Simulation summary

r2SCAN meta-GGA predicts that NaMnAlAs2 (space group I-4m2) has a heat of formation of -0.56 eV/atom. r2SCAN meta-GGA gives RaIn2Po4 (space group P4/nbm) a heat of formation of -0.77 eV/atom. r2SCAN+U predicts that Li4Fe3O8 (space group P4332) has a highest magnetic moment on any atom of 3.33 μ_B, a magnetization of 0.00 T and a magnetic energy difference ΔE = E_other − EFM (lowest-energy other order) of -10 meV per magnetic atom. diffusion Monte Carlo on cohesion (with LDA's fixed nodes, against r2SCAN) gives Be3N2 (space group Ia-3) a cohesive energy correction ΔE_coh from diffusion quantum Monte Carlo of -0.23 eV/atom. r2SCAN+U predicts that Co3TeO6 (space group R3) has a B0 of 170 GPa. rev-vdW-DF2 predicts that TlLuHgSe3 (space group Cmcm) has a net spin moment of 0.00 μB per atom. When ScOBr (Pmmn) is measured, the volume is 20.36 Å³/atom (293 K, diffraction). DFT (PBE) predicts that ScOBr (space group Pmmn) has an average volume per atom of 23.2 Å³ per atom. r2SCAN+rVV10 gives Cu2MgTe2 (space group R-3m) a density of 6.08 g/cc and a cohesion energy of 3.33 eV/atom. r2SCAN meta-GGA predicts that AlSbO2F4 (space group P21/c) has a net spin moment of 0.00 μB per atom. r2SCAN meta-GGA predicts that Cs2LiLaBi2 (space group P-4m2) has a density of 5.25 g/cc, a formation energy with respect to competing phases of 2 meV atom⁻¹ and a cohesion energy of 2.72 eV/atom. r2SCAN meta-GGA predicts that K2HgIn2O5 (space group P-1) has an average volume per atom of 15.4 Å³ per atom. r2SCAN linear response, mean field predicts that infinite-layer SrFeO2 (space group P4/mmm) has a Néel temperature in the mean-field approximation (linear response) of 627 K.